Calculated properties

Calculations on YPd [Cmcm] (-2.4% uniaxial strain along [010]) with TPSS yield a mean density of states in a window of roughly ±0.2 eV centred on EF of 0.664 states/eV per atom and an average band velocity magnitude at EF of 4.773 10⁵ m/s.
Calculations on TiZr3Ga2 [Fmm2] (on the lattice of HfZr3Ga2) with GGA-PBEsol yield a mean density of states in a window of roughly ±0.2 eV centred on EF of 1.081 states/eV per atom, an intraband plasma frequency ωp (isotropic average) of 3.487 eV and a direction-averaged ρλ of 13.28 10⁻¹⁶ Ω m².
Calculations on NbWSiC3 [P3m1, no. 156] (+0.8% biaxial strain parallel to (10-10)) with GGA-PBEsol yield a mean density of states in a window of roughly ±0.2 eV centred on EF of 0.445 states/eV per atom, a strain energy Es of 2.143 meV atom⁻¹ and an average in-plane normal stress (+ tensile, − compressive) of 3.476 GPa.
Calculations on CdSn3TeSSe2 [Amm2] with MGGAC yield a mean density of states in a window of roughly ±0.2 eV centred on EF of 0.069 states/eV per atom.
With HSE, we obtain for MoRhCu4 [F-43m, no. 216] a mean density of states in a window of roughly ±0.2 eV centred on EF of 0.568 states/eV per atom.
Calculations on SrAgBi [I41md, no. 109] (4 GPa) with HSE yield a mean density of states in a window of roughly ±0.2 eV centred on EF of 0.149 states/eV per atom.
With vdW-DF-C09, we obtain for FeB [Cmcm, no. 63] a mean density of states in a window of roughly ±0.2 eV centred on EF of 0.739 states/eV per atom, an average band velocity magnitude at EF of 2.972 10⁵ m/s, an electron spin polarization in an energy window around EF of -44.62 % and a maximum site-projected spin moment of 1.528 μB. Measurements on FeB (Pnma) find an ordered moment of 1.1 μB (for Fe, 4 K, magnetisation).
Calculations on Zr2NbRuN4 [Pmm2, no. 25] with LDA yield a mean density of states in a window of roughly ±0.2 eV centred on EF of 0.616 states/eV per atom.
Calculations on Ti3Ir2NiInAl2 [Amm2, no. 38] with LDA yield a mean density of states in a window of roughly ±0.2 eV centred on EF of 0.383 states/eV per atom.
Calculations on HfAgGa [P-6m2] (on the lattice of HfAgSi) with HSE yield a mean density of states in a window of roughly ±0.2 eV centred on EF of 0.351 states/eV per atom and an average band velocity magnitude at EF of 6.945 10⁵ m/s.
With r²SCAN, we obtain for ZrNbTi2N4 [Pmm2] a mean density of states in a window of roughly ±0.2 eV centred on EF of 0.443 states/eV per atom.
With HSE, we obtain for NiSnSb [R-3m] a mean density of states in a window of roughly ±0.2 eV centred on EF of 0.413 states/eV per atom.
Calculations on Sr2RuGa [R3m] with HSE yield a mean density of states in a window of roughly ±0.2 eV centred on EF of 0.596 states/eV per atom and an average band velocity magnitude at EF of 5.024 10⁵ m/s.
With r²SCAN, we obtain for GeP [I4mm, no. 107] (same cell size and shape as SnP) a mean density of states in a window of roughly ±0.2 eV centred on EF of 0.280 states/eV per atom and an average band velocity magnitude at EF of 11.96 10⁵ m/s.
Calculations on TiNbV4 [F-43m] with LDA yield a mean density of states in a window of roughly ±0.2 eV centred on EF of 1.718 states/eV per atom.
Calculations on SnCd3SSe3 [R3m] (at 1.5 GPa) with GGA-PBEsol yield a mean density of states in a window of roughly ±0.2 eV centred on EF of 0.132 states/eV per atom.